Task: estimate the LDA result for AuCu3-type YIn3 in Pm-3m, #221 (at p = 6 GPa) (remark: doubtful).
Answer: mean Fermi velocity 6.861 10⁵ m/s

Q: What does Tersoff (force field) give for wurtzite SiGe in P63mc (+1.2% biaxial strain in the (0001) plane)?
A: The energy relative to the unstrained cell is 3.766 meV/atom and the mean in-plane stress, positive in tension is 2.321 GPa.

Task: estimate the SCC-DFTB (tight binding) result for hexagonal diamond Si in P63/mmc.
Answer: energy relative to the diamond structure 9.98 meV/atom

Q: What does PBEsol give for TiRhCoAl in P4mm, #99?
A: The lattice constant a is 3.001 Å, the lattice constant c is 5.758 Å, the density is 7.582 g/cm³ and the mean distance to the nearest neighbour is 2.534 Å.

Q: What does PET-OMAD-S (machine-learned potential) give for KLi3I4 in Pm-3m, #221?
A: The volume is 31.3 Å³ per atom.

Task: estimate the PBEsol result for InGaAl2N4 in I-4, #82.
Answer: lowest optical phonon at the zone centre (negative if imaginary) 175.2 cm⁻¹, mean lattice thermal conductivity at 300 K 58.76 W/(m K), lattice thermal conductivity across the c axis at 300 K 60.45 W/(m K) and mean lattice thermal conductivity at 300 K with a single isotope of each element 60.01 W/(m K)

Q: What does LDA (VWN) give for delta-Al3Ni2 (+2% [0001] uniaxial strain)?
A: The calculated band gap is 0.00 eV.

Q: What does PBEsol give for W2VN3 in P-6m2 (on the lattice of Nb2VN3)?
A: The mean distance to the nearest neighbour is 2.154 Å and the mean distance from the W site to its 6 nearest neighbours is 2.180 Å.

Q: What does PBEsol give for γ-ZrH (shear strain of +2.25% between the [001] and [100] directions)?
A: The mean distance to the nearest neighbour is 2.022 Å, the shortest distance from Zr to its first shell of neighbours is 2.021 Å and the longest distance from Zr to its first shell of neighbours is 2.030 Å.

Q: What does PET-MAD-S 1.6 (machine-learned potential) give for W2BSi in P-6m2, #187?
A: The elastic constant C44 is 211.4 GPa and the Poisson's ratio (Hill average) is 0.257.

Q: What does PBEsol give for Cd2TeS in P-4m2, #115?
A: The bulk modulus is 50 GPa.

Task: estimate the PBE result for CsCl-type HfRu.
Answer: density of states within about 0.2 eV of the Fermi level 0.215 states/eV per atom, mean Fermi velocity 6.617 10⁵ m/s, Drude plasma energy (mean over directions) 4.407 eV and resistivity times mean free path, ρλ (mean over directions) 20.77 10⁻¹⁶ Ω m²

Task: estimate the r2SCAN result for HfZrCN in P3m1, #156.
Answer: elastic Debye temperature 557.9 K

In the lab, unstrained CuGaO2 (Pna21) shows a band gap of 1.47 eV (powder, diffuse reflectance absorption edge).
Task: estimate the HSEsol result for 3R-CuGaO2 (+2.4% [0001] uniaxial strain).
Answer: calculated smallest direct gap 3.535 eV

When unstrained SiC (3C, F-43m) is measured, the smallest direct gap is 5.8 eV (X5v-X1c critical point transition, assigned with band calculation, reflectivity).
Task: estimate the r2SCAN+D4 result for SiC in P3m1, #156 (biaxially strained by +0.75% in the (0001) plane).
Answer: calculated smallest direct gap 2.773 eV

As measured, GaN (P63mc) has a volume of 11.52 Å³/atom (diffraction).
Task: estimate the SevenNet-0 (machine-learned potential) result for zinc-blende GaN in F-43m, #216.
Answer: volume 11.7 Å³ per atom

Task: estimate the RPBE result for Al2PAs in P-4m2, #115 (biaxially strained by +3% in the (001) plane).
Answer: calculated smallest direct gap 1.368 eV

Q: What does r2SCAN give for ScCu in Pm-3m (on the lattice of YCu) (remark: without LO-TO splitting)?
A: The highest zone-center phonon is 120 cm⁻¹.

Measurements on MgZnO2 (alloy, P63mc) find a band gap of 4.5 eV (film).
Q: What does HSE06 give for MgZnO2 in P4/mmm (+1.6% biaxial strain in the (110) plane)?
A: The calculated smallest direct gap is 4.440 eV.

Q: What does PBEsol give for Mg2STe in P-4m2, #115?
A: The volume is 27.4 Å³ per atom.

Q: What does r2SCAN give for Si2CSn in Fmm2, #42 (+2% axial strain along [001] at fixed cross-section)?
A: The calculated band gap is 0.00 eV.

In the lab, CdS (P63mc) shows a Poisson's ratio of 0.364 (isotropic average of measured elastic constants) and a longitudinal speed of sound of 4.25 km/s (single crystal, low temperature, resonant Brillouin scattering). In the lab, CdS (hexagonal, P63mc) shows a shear modulus of 15 GPa (293 K, polycrystal average from single-crystal data) and a Young's modulus of 42 GPa (polycrystal, 293 K). In the lab, CdS (hexagonal, point group 6mm, P63mc) shows a transverse speed of sound of 1800 m/s, or 1.8 km/s (single crystal, shear mode).
Q: What does PET-OMAD-S (machine-learned potential) give for cubic CdS in F-43m, #216?
A: The shear modulus (Hill average) is 16.51 GPa, the Young's modulus (Hill average) is 45.37 GPa, the energy relative to the wurtzite structure is 1.22 meV/atom, the Poisson's ratio (Hill average) is 0.374, the longitudinal speed of sound in a polycrystal is 4.114 km/s and the transverse speed of sound in a polycrystal is 1.845 km/s.

Q: What does PBE give for NbZrTi2N4 in P4/mmm, #123 (with the lattice vectors of HfZrTi2N4)?
A: The density of states within about 0.2 eV of the Fermi level is 0.420 states/eV per atom.

Task: estimate the r2SCAN result for HfMoN2 in P-6m2, #187.
Answer: resistivity times mean free path, ρλ (in the basal plane) 10.27 10⁻¹⁶ Ω m² and resistivity times mean free path, ρλ (along c) 15.60 10⁻¹⁶ Ω m²